DFT results

Compound, Space group, Case, Theory, Result, measured
Co-Ag compound CoAg, R-3m, "(11-20) surface, 6.8 Å thick", revPBE, work function 3.8 eV, -
Fe (iron), Fm-3m, -, MEAM (force field), longitudinal sound velocity vl (polycrystalline) 5.399 km s⁻¹; isotropic aggregate VS 2.334 km s⁻¹; elastic Debye temperature θD 345.0 K, "Fe (Im-3m): longitudinal speed of sound 5950 m/s, or 5.95 km/s (polycrystal, electrolytic), transverse speed of sound 3.23 km/s (polycrystal, 293 K); Fe (phase not stated): Debye temperature 470 K (low-temperature limit, approximate)"
L12 GaFe3, Pm-3m, "(1 1 1) surface, 6.2 Å thick", PBEsol, surface energy γ 2.2 J m-2, -
CdZnO2, Pmc21, "(010) surface, 6.0 Å film", PBEsol, electron affinity χ 5.0 eV, -
lithium silver oxide (LiAg3O2), R-3m, -, MACE-MPA-0 (machine-learned potential), shear modulus (VRH average) 6.93 GPa; Young's modulus (Voigt–Reuss–Hill average) 20.03 GPa; C11 70.53 GPa; C12 60.32 GPa; C13 52.55 GPa; C33 72.15 GPa, -
2H-MoSe2, P63/mmc, -, HSE06, calculated largest energy gap near the Fermi level 1.353 eV; calculated ε(lowest unoccupied) − ε(highest occupied) 1.353 eV, "band gap 1.16 eV (2H, single crystal, 300 K, FTIR transmission)"
NiPdGeSi, Pmn21, "(1 0 0) surface, 5.2 Å thick", rSCAN, calculated energy band gap 0.0 eV, -
epsilon-molybdenum trioxide, -, "isolated sheet, 2-layer slab", LDA, cleavage energy Ecl 0.5 J m-2, -
MoWP3As, Cm, "neutral W-site vacancy, relative to the pure elements, supercell of 36 atoms", PET-OMat-S (machine-learned potential), formation energy E_f 1.9 eV, -
TiSiGe, F222, "(1 1 0) surface, 6.3 Å thick", PBEsol, surface energy γ 1.9 J m-2, -
24H-cadmium iodide, P3m1, "isolated sheet, layer count 1", r2SCAN+D3(BJ), hole effective mass mh* harmonically averaged over directions 0.762 mₑ, -
Cd3S2Se, C2/m, -, PBEsol, mean atomic volume 21 Å³/atom, -